Calculated properties

[PET-OMAD-S (machine-learned potential)] Hf2Zr2NbN5 (I4/mmm): V/N = 11.4 Å3/atom
[PET-OMat-S+D3(BJ) (machine-learned potential)] ScAlN2 (R3m): V/N = 12.4 Å3/atom
[DFT-PBEsol] WRuN (P4/nmm): V/N = 11.3 Å3/atom
[MACE-MPA-0 (machine-learned potential)] BaSnTi2O6 (P4/mmm): V/N = 12.8 Å3/atom
[DFT-PBEsol] Sr2TiNbO6 (P4/mmm), +1.5% (001) biaxial strain: V/N = 12.7 Å3/atom
[DFT (r2SCAN)] NbW2Mo (Pm), uniaxial [100] strain of +1.5%: V/N = 16.4 Å3/atom
[PET-OMAD-S (machine-learned potential)] Al4Sb3As (Amm2), +0.8% biaxial strain in the (001) plane: V/N = 27.7 Å3/atom
[MACE-MPA-0 (machine-learned potential)] Mg2SiO4 (P-3m1), +1% uniaxial strain along [0001]: V/N = 10.9 Å3/atom [experiment: unstrained Mg2SiO4 (Pnma): volume = 10.37 Å³/atom (298 K, diffraction)]
[MACE-MPA-0 (machine-learned potential)] rutile MnO2, +2.4% (001) biaxial strain: V/N = 10.1 Å3/atom [experiment: unstrained MnO2 (P42/mnm): volume = 9.30 Å³/atom (diffraction)]
[DFT-PBEsol] YFeSi (P4/nmm): V/N = 17.1 Å3/atom
[PBE+D3(BJ)] ilmenite-type MgSiO3: V/N = 9.0 Å3/atom [experiment: volume = 8.75 Å³/atom (diffraction)]
[PBE+D3(BJ)] 1T-PtSe2: V/N = 19.8 Å3/atom [experiment: volume = 20.18 Å³/atom (diffraction)]
[GFN1-xTB (tight binding)] zinc-blende AlP (F-43m): V/N = 21.5 Å3/atom
[DFT-PBE] SnTiSi2O8 (Cmmm): V/N = 9.8 Å3/atom
[DFT (LDA)] MgZnO2 (Pmc2_1): V/N = 11.6 Å3/atom
[PET-OMat-S (machine-learned potential)] CaVCl5 (C2/c): V/N = 26.6 Å3/atom
[PET-MAD-S 1.6 (machine-learned potential)] V3PdCu3In (P4mm): V/N = 13.8 Å3/atom
[DFT (LDA)] TiMoS4 (P2/m): V/N = 17.4 Å3/atom
[DFT-PBEsol] TiCu (P-6m2), -0.8% (0001) biaxial strain: V/N = 13.7 Å3/atom [experiment: unstrained TiCu (P4/mmm): volume = 14.08 Å³/atom (diffraction)]
[PET-OMAD-S (machine-learned potential)] HfZr3 (P6_3/mmc), +0.8% (0001) biaxial strain: V/N = 22.5 Å3/atom
[revPBE+D3(BJ)] ZnO (P4_2/mnm): V/N = 12.6 Å3/atom [experiment: ZnO (P63mc): volume = 11.90 Å³/atom (293 K, diffraction)]
[PET-OMat-S (machine-learned potential)] TiNb2CN2 (I4mm), uniaxial [001] strain of +1.6%: V/N = 10.9 Å3/atom
[SCAN] rock-salt ScN (Fm-3m): V/N = 11.3 Å3/atom [experiment: volume = 10.94 Å³/atom (diffraction)]
[PET-OMAD-S (machine-learned potential)] Hg3S2Te (P3m1): V/N = 28.2 Å3/atom